Q: What does DFT-r2SCAN give for the (100) surface of BaGeO3 (P212121) (4.6 Å film)?
A: The surface energy γ is 0.6 J/m2.

Q: What does DFT-r2SCAN give for Pt5Ba8 (Amm2, orthorhombic)?
A: The a-axis length is 4.496 Å, the cell parameter along the b axis is 23.11 Å and the cell length c is 8.778 Å.

Task: estimate the DFT (LDA) result for Sb substituting for Te in Ga2S2Te (I41md) (1 in 8).
Answer: total spin moment m_s of the cell 1 μB and maximum spin magnetic moment on a single atom 0.839 μB

Q: What does DFT (LDA) give for PtPd2Ag6 (C2/m) (remark: doubtful)?
A: The density of states N(E) averaged over approximately E_F ± 0.2 eV is 0.278 states/eV per atom.

Q: What does rVV10 give for Fe3Ge (Fm-3m, cubic)?
A: The density of states N(E) averaged over approximately E_F ± 0.4 eV is 0.935 states/eV per atom, the spin polarization near E_F is -6.08 % and the maximum spin magnetic moment on a single atom is 2.514 μB.
Experiment gives Fe3Ge (Pm-3m) an ordered moment of 2.2 μB (for Fe, magnetization and Mossbauer spectroscopy).

Task: estimate the DFT-HSE06 result for ScLa3O6 (R-3, rhombohedral).
Answer: formation energy from the elements -3.6 eV per atom

Q: What does PET-MAD-S 1.6+D3(BJ) (machine-learned potential) give for a (110)-oriented surface of Ba2Se3 (I4_1md, tetragonal) (film thickness 6.4 Å)?
A: The surface energy γ is 0.6 J/m2.

Task: estimate the BEEF-vdW result for Si_Ga (site 4 of 4) in ordered In0.125Ga0.5Al0.375As (Pm, monoclinic) (substitution level 1/16) (remark: doubtful: it includes the strain energy of another functional's geometry).
Answer: ΔE_sub 1.1 eV

Q: What does AM05 give for Ag8Au3 (C2/m, monoclinic)?
A: The density of states N(E) averaged over approximately E_F ± 0.4 eV is 0.258 states/eV per atom.

Q: What does DFT (LDA) give for a (100) film of Al2IrTi (about 8 Å thick, with platinum in place of the outermost aluminum)?
A: The density of states N(E) averaged over approximately E_F ± 0.2 eV is 0.542 states/eV per atom.

Q: What does DFT-PBEsol give for W2VTa3 (P4/mmm, tetragonal)?
A: The density of states N(E) averaged over approximately E_F ± 0.2 eV is 1.016 states/eV per atom, the G_VRH is 67.78 GPa, the Young's modulus (Voigt–Reuss–Hill average) is 185.7 GPa, the c11 is 352.4 GPa, the c12 is 174.8 GPa and the c13 is 186.3 GPa.

Task: estimate the DFT-HSE06 result for In2Ca3As4 (C2/m, monoclinic).
Answer: average bond length from Ca to its 5 closest atoms 3.019 Å